{"compound": "orthorhombic LiFeN", "space_group": "Pmn2_1, #31", "method": "MACE-MPA-0 (machine-learned potential)", "Voigt–Reuss–Hill shear modulus [GPa]": 39.47, "Hill-averaged Young's modulus [GPa]": 99.15, "νH": 0.256, "polycrystalline longitudinal elastic wave velocity vl [km/s]": 5.320, "shear sound speed (polycrystalline) [km/s]": 3.047, "θD^el [K]": 467.8}
{"compound": "cubic Cs6OTe2", "space_group": "Fm-3m, #225", "system": "substitutional As on the Te site, 25% As", "method": "r²SCAN", "remark": "doubtful", "maximum site-projected spin moment [μB]": 0.846}
{"compound": "rhombohedral Be2H4BNO3F2", "space_group": "R3, #146", "system": "substitutional Si on the B site, 1 in 4", "method": "r²SCAN-L", "remark": "doubtful", "computed widest DOS gap near the Fermi level EF [eV]": 2.416, "experiment": "undoped Be2H4BNO3F2 (R32): optical gap = 8.12 eV (UV absorption edge)"}
{"compound": "TiV2", "system": "(10-10) film, about 13 Å thick, with Zn for the outermost V", "method": "GGA-PBEsol", "work function φ [eV]": 4.13}
{"compound": "Pd2AgSn2", "space_group": "P-3m1", "system": "(10-10) surface, 11.8 Å film", "method": "GGA-PBEsol", "work function φ [eV]": 4.60}
{"compound": "tetragonal Pt4Sn", "space_group": "I4/m, #87", "method": "vdW-DF2", "DOS near EF (about ±0.2 eV) [states/eV per atom]": 0.727}
{"compound": "tetragonal Hf2Pt2AlSb", "space_group": "I-42d, #122", "method": "GGA-PBEsol", "single-crystal elastic constant C33 [GPa]": 224.9, "single-crystal elastic constant C44 [GPa]": 78.05, "νH": 0.305, "polycrystalline longitudinal elastic wave velocity vl [km/s]": 4.447, "shear sound speed (polycrystalline) [km/s]": 2.357, "θD^el [K]": 288.0}
{"compound": "MgZrN2", "space_group": "I41/amd", "system": "(110) surface, 14.1 Å film", "method": "HISS", "electron affinity χ [eV]": 2.33}